Calculated properties

Compound & Symmetry & Case & Method & Remark & Result & experiment \\
\hline
Cr$_2$As & P4/nmm, #129 & - & LDA & doubtful & mean density of states in a window of roughly ±0.2 eV centred on E$_F$ 0.820 states/eV per atom; spin polarisation in the vicinity of the Fermi level -35.15 %; max. atomic spin moment m$_s$ 1.158 μ_B & ordered moment = 1.34 μB (for Cr, neutron diffraction) \\
RbCuFCl$_2$ & I4/mcm, #140 & - & LDA & doubtful: it includes the strain energy of another functional's geometry & formation energy -1.60 eV per atom & - \\
PbSnSe$_2$ (1 0 0) & P4/nmm, #129 & 8.7 Å thick layer & rev-vdW-DF2 & - & E$_{vac}$ − E$_{VBM}$ 4.48 eV & - \\
MgHg$_2$Te$_3$ (0 1 0) & Imm2, #44 & 6.9 Å thick layer & HSE06 & - & calculated electronic band gap 1.98 eV & - \\
ErSeO3Cl & Pnma & (010) surface, 6.9 Å film & TASK & - & magnetization M 0.50 μB per atom & - \\
ZrRhSb & F$\bar{4}$3m, #216 & - & GGA-PBEsol & - & V/N 20.4 A^3/atom & - \\
Zn$_3$Ta$_2$O$_8$ & C2/c, #15 & - & DD-PBE0 & - & calculated width of the largest electronic gap close to E$_F$ 6.090 eV; calculated electronic gap between occupied and empty levels 6.090 eV & band gap = 4.5 eV (powder, UV-Vis diffuse reflectance) \\
fluorite neptunia (1 1 0) & - & 7.5 Å thick layer & HSE06 & - & E$_{vac}$ − E$_{VBM}$ 4.11 eV & - \\
Zn$_4$SeTe$_3$ & P$\bar{4}$3m, #215 & Te$_{\mathrm{Se}}^{×}$, 32-atom simulation cell, with respect to the elemental phases & GGA-PBEsol & - & E$_{form}$ 0.41 eV & - \\
Sn$_2$HgBi$_2$ (0 0 1) & P$\bar{1}$, #2 & 23.0 Å thick layer & GGA-PBEsol & - & calculated electronic band gap 0.00 eV & - \\
ScPd$_2$In$_7$ (1 0 0) & I4/mmm, #139 & 9.0 Å thick layer & LDA & doubtful & mean density of states in a window of roughly ±0.2 eV centred on E$_F$ 0.632 states/eV per atom & - \\
Ta$_2$Nb$_2$V$_3$C$_7$ & R$\bar{3}$m, #166 & - & r2SCAN+SOC & doubtful: it includes the strain energy of another functional's geometry & formation energy -0.62 eV per atom & - \\
Sc$_2$HfIr$_3$ (1 1 0) & P4/mmm, #123 & 4.4 Å thick layer & GGA-PBEsol & - & work function 3.98 eV & - \\
hexagonal zirconium(II) oxide & P$\bar{6}$2m, #189 & Lu$_{\mathrm{Zr}}$ (6-fold site), substituted fraction x = 1/18 & r²SCAN & - & mean density of states in a window of roughly ±0.4 eV centred on E$_F$ 0.128 states/eV per atom & - \\
InBiO4 & Cmmm & (010) surface, 10.6 Å film & WC & - & E$_{vac}$ − E$_{VBM}$ 7.30 eV & - \\
Mn$_5$Fe & - & (010)-oriented film, ~11 Å thick & GGA-PBEsol & doubtful & unit-cell parameter a 3.436 angstrom; lattice constant b 3.493 angstrom; avg. NN distance r$_{NN}$ 2.420 angstrom; vertical distance between the top and bottom atoms 8.692 angstrom & - \\